DFT results

At the PBE+D3 level, rutile manganese(II) fluoride in P4₂/mnm, no. 136 (remark: D3 may have made this false; of the electrons alone, at long wavelengths) shows an optical index n of 1.70 and a linear birefringence of 0.00759. Experimentally, it has a refractive index of 1.476 (rutile, single crystal) and a size of the birefringence of 0.029 (at 632 nm).
At the HSE06+D3 level, monoclinic In₄(P₂S₆)₃ in P2₁/c, no. 14 shows a calculated bandgap of 2.69 eV.
At the DFT-r2SCAN level, orthorhombic In₄Se₃ (tetraindium triselenide) in Pnnm, no. 58 shows a volume per atom of 28.6 Å³ per atom.
At the DFT-PBEsol level, rhombohedral RbBO₂ (rubidium metaborate) in R3̄c, no. 167 shows a ΔH_f of -2.31 eV per atom. When RbBO2 (R-3c) is measured, the formation enthalpy is -971 kJ/mol (298 K).
According to HSEsol, TbMnO3 in Pnma has a total (electronic + ionic) dielectric constant of 16.7. As measured, it has a static permittivity of 20.27 (single crystal, along c, 300 K, infrared reflectivity).
According to DFT-r2SCAN, B2 ScCu in Pm-3m has a volume per atom of 17.0 Å³ per atom. As measured, it has a volume of 17.26 Å³/atom (diffraction).
At the HSE06+D3 level, FeB-type lanthanum monosilicide in Pnma, no. 62 shows a total magnetic moment per atom of 0.00 μB/atom.
According to revTPSS, cubic silver orthophosphate has a ΔH_f of -0.98 eV per atom. When it is measured, the formation enthalpy is -988.31 kJ/mol.
According to optB88-vdW, Nb3Br8 in R-3m has a unit cell dimension a of 7.123 Å and a c-axis lattice parameter of 39.032 Å. In experiments on it, a = 7.08, c = 38.975 Å (β).
At the r2SCAN0 level, orthorhombic CaZrO3 in Pnma shows a unit cell dimension a of 5.742 Å, a unit-cell edge length b of 7.978 Å and a c-axis lattice parameter of 5.559 Å. As measured, it has a = 5.761, b = 8.021, c = 5.594 Å (on the paper's own axes).
According to DFT-HSE06, B2 ScRu in Pm3̄m, no. 221 has a volume per atom of 16.2 Å³ per atom. Experiment gives it a volume of 16.43 Å³/atom (diffraction).
According to HSE06 with spin-orbit coupling, orthorhombic Ba₂YInSe₅ in Cmc2₁, no. 36 (cell and ions relaxed in r2SCAN+rVV10) has a calculated smallest valence-to-conduction band separation at the same k-point of 1.92 eV. In experiments on it, the band gap is 2.31 eV (powder, diffuse reflectance).
According to r2SCAN+D3, orthorhombic Cs₂SO₄ (caesium sulfate) in Pnma, no. 62 has a calculated smallest valence-to-conduction band separation at the same k-point of 6.19 eV.
At the DFT-HSE06 level, rhombohedral Na₂SrGeS₄ in R3c, no. 161 shows a calculated smallest valence-to-conduction band separation at the same k-point of 3.85 eV. Experimentally, it has a band gap of 3.8 eV (powder, optical absorption edge).
According to DD-RSH-CAM with spin-orbit coupling, Ag3VO4 in C2/c (on the r2SCAN structure) has a calculated smallest valence-to-conduction band separation at the same k-point of 3.20 eV.
According to DFT (LDA), tetragonal Na₂Ti₂As₂O in I4/mmm, no. 139 has a site-resolved spin magnetic moment of Ti of 0.00 μB.
At the revPBE level, MgAl2O4 spinel in Fd-3m (remark: the highest of several) shows a zone-center LO phonon frequency of 803 cm-1.
According to optB88-vdW, monoclinic TeCl₄ (tellurium tetrachloride) in C2/c, no. 15 has a unit cell dimension a of 16.794 Å, a unit-cell edge length b of 10.467 Å, a c-axis lattice parameter of 14.988 Å and a unit cell parameter beta of 116.76 deg.
At the HSE06, corrected for spin-orbit coupling level, skutterudite iridium triarsenide shows a calculated smallest valence-to-conduction band separation at the same k-point of 0.86 eV.
According to PBE+D3, tetragonal Na3PS4 in P-421c (remark: without LO-TO splitting) has a top zone-centre optical mode of 549 cm-1. When it is measured, the highest zone-centre phonon is 570 cm⁻¹ (powder, 100 K, Raman).
At the r2SCAN+D4 level, monoclinic Ca₄LaO(BO₃)₃ (lanthanum calcium oxyborate) in Cm, no. 8 shows a ΔH_f of -3.24 eV per atom.
At the revPBE+D3 level, rock-salt ytterbium arsenide shows a total magnetic moment per atom of 0.00 μB/atom.
According to LC-ωPBE, triclinic Fe₂B₂O₅ (iron pyroborate) in P1̄, no. 2 (using the r2SCAN+U-optimized structure) has a calculated smallest valence-to-conduction band separation at the same k-point of 9.63 eV. As measured, Fe2B2O5 (P-1) has a band gap of 3.6 eV (absorption edge from diffuse reflectance).
According to HSEsol, zircon-type yttrium orthovanadate (remark: without LO-TO splitting) has a top zone-centre optical mode of 954 cm-1. In the lab, YVO4 (I41/amd) shows a highest zone-centre phonon of 891 cm⁻¹ (powder, FT-Raman).